- monoclinic InGaSnO<sub>5</sub> (space group No. 10): r2SCAN+rVV10 formation energy per atom -2.0 eV atom⁻¹
- GaAlSb2 (space group R3m): HSE06+D3 formation energy per atom -0.2 eV atom⁻¹
- orthorhombic ordered W<sub>0.5</sub>Mo<sub>0.5</sub> (space group No. 65), (113) slab: DFT (r2SCAN) work function Φ 4.2 eV
- rhombohedral Ca<sub>6</sub>N<sub>2</sub>Te<sub>3</sub> (space group No. 167): PBEsol ΔSCF, scaled to measurement estimated lowest 4f→5d absorption energy of Ce³⁺ 2.12 eV
- rhombohedral Mn<sub>3</sub>C<sub>2</sub> (space group No. 167), P<sub>i</sub>: DFT (r2SCAN) change in total magnetization of the cell upon insertion of one P atom -1.46 μB
- chalcopyrite BeSiAs<sub>2</sub>: derived from r2SCAN, and from the RPA on the lowest face (on RPBE's orbitals, with r2SCAN's relaxation) K<sub>Ic</sub> (Griffith, RPA) 0.6 MPa √m
- monoclinic MgB<sub>12</sub>C<sub>2</sub> (space group No. 6): DFT (r2SCAN) volume 8 Å³ per atom
- tetragonal ordered Mg<sub>0.5</sub>Cd<sub>0.5</sub>SiAs<sub>2</sub> (space group No. 82): DFT (r2SCAN) high-frequency dielectric constant ε<sub>∞</sub> (r2SCAN) 9.87
- tetragonal Hf<sub>4</sub>NbN<sub>5</sub> (space group No. 87): DFT (r2SCAN) total magnetic moment per atom 0.0 Bohr magnetons per atom
- tetragonal Nb<sub>3</sub>Si<sub>2</sub> (space group No. 127): DFT (r2SCAN) modulus of rigidity 121 GPa, tensile modulus 304 GPa
- gamma-copper(I) iodide (space group No. 216): DFT (r2SCAN) bulk modulus 44 GPa [experiment: bulk modulus 36.6 GPa (powder, high-pressure neutron diffraction)]
- SrCu2Sb2 (space group I4/mmm): DFT (r2SCAN) volume 23 Å³ per atom
- TlCdCl3 (space group Pnma), (102) surface: r2SCAN+rVV10 (remark: perhaps lowered by a distortion) surface formation energy 0.3 J/m²
- cubic Sc<sub>3</sub>Al<sub>5</sub>O<sub>12</sub> (space group No. 230): DFT (LDA) modulus of rigidity 111 GPa, tensile modulus 282 GPa
- tetragonal K<sub>4</sub>ZrS<sub>4</sub> (space group No. 137): r2SCAN+rVV10 formation energy per atom -1.6 eV atom⁻¹
- hexagonal InAl<sub>2</sub>N<sub>3</sub> (space group No. 186): r2SCAN+rVV10 D<sub>calc</sub> 4.87 g/cc, decomposition energy ΔE<sub>d</sub> (compound minus competing phases) 112 meV atom⁻¹, cohesive energy (E<sub>coh</sub>) 5.14 eV atom⁻¹
- Sr3Zr2O7 (space group I4/mmm), start: r²SCAN, carriers: electrons: G0W0 from r2SCAN, with spin-orbit coupling where it matters, at 300 K G0W0 electron density-of-states effective mass 1.01 m0
- BaAg3Te3 (space group P63/m): DFT (r2SCAN) total magnetic moment per atom 0.0 Bohr magnetons per atom
- trigonal Er<sub>2</sub>O<sub>2</sub>Se (erbium oxyselenide) (space group No. 164): DFT (r2SCAN) D<sub>calc</sub> 8.91 g/cc, decomposition energy ΔE<sub>d</sub> (compound minus competing phases) -87 meV atom⁻¹
- β-As2Te3 (space group R-3m): hybrid DFT (HSE06) computed minimum direct band gap 0.60 eV, computed band gap including spin-orbit coupling 0.42 eV [experiment: As2Te3 (C2/m): band gap 0.43 eV, band gap 1.0 eV (298 K)]
- Ta3Al (space group Cmcm), (001) surface: DFT (r2SCAN) (remark: on (001), next to Ta) r²SCAN barrier height ΔE‡ for dissociating adsorbed NH<sub>3</sub> 0.68 eV, transition-state energy E<sub>TS</sub> for dissociative adsorption of NH<sub>3</sub> (r²SCAN) -0.37 eV
- In3AsSe2 (space group Immm): DFT (r2SCAN) volume 24 Å³ per atom
- AgCuHgGeTe4 (space group I-4): hybrid DFT (HSE06) (remark: without spin-orbit coupling) computed band-gap energy 0.3 eV
- pyrochlore lanthanum dititanate (space group No. 227): hybrid DFT (HSE06) computed minimum direct band gap 4.43 eV [experiment: La2Ti2O7 (P21): optical gap 4.05 eV (from a Tauc plot, at an unstated temperature, by diffuse reflectance, on a powder)]
- wurtzite gallium nitride (space group No. 186): hybrid DFT (HSE06) computed minimum direct band gap 3.21 eV, D<sub>calc</sub> 6.11 g/cc [experiment: band gap 3.44 eV (direct), density 6.15 g/cm³ (298 K)]
- paratellurite (tellurium dioxide): hybrid DFT (HSE06) formation energy per atom -0.9 eV atom⁻¹ [experiment: formation enthalpy -322.7 kJ/mol]
- orthorhombic Fe<sub>2</sub>NiB (space group No. 62), (111) slab: DFT (r2SCAN) work function Φ 4.2 eV
- hexagonal Ca<sub>3</sub>SbBO<sub>3</sub> (space group No. 194): r2SCAN, of the electrons alone, at long wavelengths refr. index 2.233, linear birefringence 0.110
- orthorhombic MoRu<sub>6</sub>In<sub>5</sub> (space group No. 65), (010) slab: RPBE energy of hydrogen adsorption with the revised Perdew–Burke–Ernzerhof (RPBE) functional -0.28 eV, energy of sulfur adsorption with the revised Perdew–Burke–Ernzerhof (RPBE) functional -1.227 eV, RPBE adsorption energy of H relative to that of S 0.95 eV
- monoclinic InNb<sub>3</sub>O<sub>9</sub> (space group No. 4): r2SCAN+rVV10 modulus of rigidity 48 GPa, tensile modulus 128 GPa
- rhombohedral Sc<sub>2</sub>BiSe (space group No. 166): DFT (PBEsol) volume 23 Å³ per atom
- Y5Re2O12 (space group C2/m): a learned potential, on slabs that it relaxed and DFT didn't ⟨γ⟩_Wulff (MLIP-relaxed slabs, not DFT-relaxed) 1.403 J/m², surface area share of the dominant form in the equilibrium morphology (slabs relaxed by ML potential, not DFT) 47 %, equilibrium crystal shape (ECS) flatness (slabs relaxed by ML potential, not DFT) 1.17, equilibrium morphology elongation (slabs optimised with an ML potential, not with DFT) 1.2, ECS sphericity from MLFF-relaxed slabs without DFT relaxation 0.90